DFT results

According to LDA, Sn2Cu5Ag (Pm, #6) ((010) in-plane biaxial strain of +2%) has a theoretical bandgap energy of 0.0 eV.

According to PBE, CdMg4O5 (I4/m, #87) (cell parameters taken from Mg4ZnO5) has a theoretical bandgap energy of 2.7 eV.

At the r²SCAN level, a sheet of MoSTe (in-plane strain: -2%, biaxial) shows a theoretical bandgap energy of 1.3 eV.

At the PBE level, ZrSnSe4 (I-4, #82) ((001) in-plane biaxial strain of +2%) shows a theoretical bandgap energy of 0.9 eV.

At the revPBE+D3(BJ) level, Zn5Se4Te (I-4m2, #119) shows a theoretical bandgap energy of 1.2 eV.

According to GW (G0W0@PBE), 2H-SiC (P63mc) has a theoretical bandgap energy of 3.1 eV. In experiments on it, the band gap is 3.2 eV (2H).

At the HSE06@PBE level, ZnMgY4S8 (F-43m, #216) (-0.75% axial strain in the [111] direction) shows a theoretical bandgap energy of 2.2 eV.

According to HSE06, MnMgO2 (P3m1, #156) (remark: doubtful: the step to a band edge, which was taken from another method's bands, may not hold here) has a theoretical bandgap energy of 0.6 eV.

At the AM05 level, Ge3Si (R3m) (-2.4% biaxial strain in the (11-20) plane) (remark: doubtful: the gap is so narrow that the bands may be crossed or inverted) shows a theoretical bandgap energy of 0.1 eV.

At the PBE level, hafnium titanate (HfTiO4) (I41md, #109) shows a theoretical bandgap energy of 2.4 eV. In experiments on HfTiO4 (orthorhombic, Pbcn), the optical gap is 3.42 eV (film, annealed, indirect allowed transition, XPS Hf:Ti 0.38:0.62, optical absorption).

According to PBE0, cuprite cuprous oxide has a theoretical bandgap energy of 2.8 eV. In the lab, Cu2O (Pn-3m) shows a band gap of 2.1 eV (298 K).

At the PBE level, Y2SrTiO6 (R32) (at 4 GPa) shows a theoretical bandgap energy of 2.2 eV.

According to PBE, AlBN2 (P3m1, #156) has a theoretical bandgap energy of 4.0 eV.

According to WC, Pt2AgCu (Fm-3m) has a theoretical bandgap energy of 0.0 eV.

At the HSE06@PBE level, ZnCd2MgTe4 (Cm, #8) (-1% axial strain in the [001] direction) shows a theoretical bandgap energy of 1.7 eV.

According to PBE0, ScHO2 (Cmc21, #36) has a theoretical bandgap energy of 7.1 eV.

According to PBEsol, BaLi2 (P6/mmm) (on the lattice of BaAu2) has a theoretical bandgap energy of 0.0 eV.

At the PBE0@PBE level, wurtzite zinc oxide (P63mc, #186) (+1.8% shear deformation between [1-100] and [0001]) shows a theoretical bandgap energy of 3.2 eV. When unstrained ZnO (wurtzite, P63mc) is measured, the band gap is 3.38 eV.

According to optB86b-vdW, ZrO2 (P42/nmc) has a theoretical bandgap energy of 4.1 eV. In the lab, ZrO2 (P42/nmc) shows a band gap of 5.8 eV (tetragonal).

According to HSE06, MoWS4 (P-6m2, #187) (at 1 GPa) has a theoretical bandgap energy of 1.3 eV. When MoWS4 (alloy, P63/mmc) at ambient pressure is measured, the band gap is 1.4 eV (photoluminescence at ambient conditions).

At the TASK level, rhombohedral Bi2Se3 (R-3m) shows a theoretical bandgap energy of 0.9 eV. As measured, it has a band gap of 0.3 eV (298 K).

According to HSE06, a sheet of Pb2ZnO3 (cell parameters taken from ZnSn2O3) has a theoretical bandgap energy of 3.1 eV.

According to GW (G0W0@PBE), Al2GaPAs2 (P3m1, #156) (at 1 GPa) has a theoretical bandgap energy of 1.7 eV.

At the HSE06@PBE level, AlLa5O9 (R3, #146) shows a theoretical bandgap energy of 6.0 eV.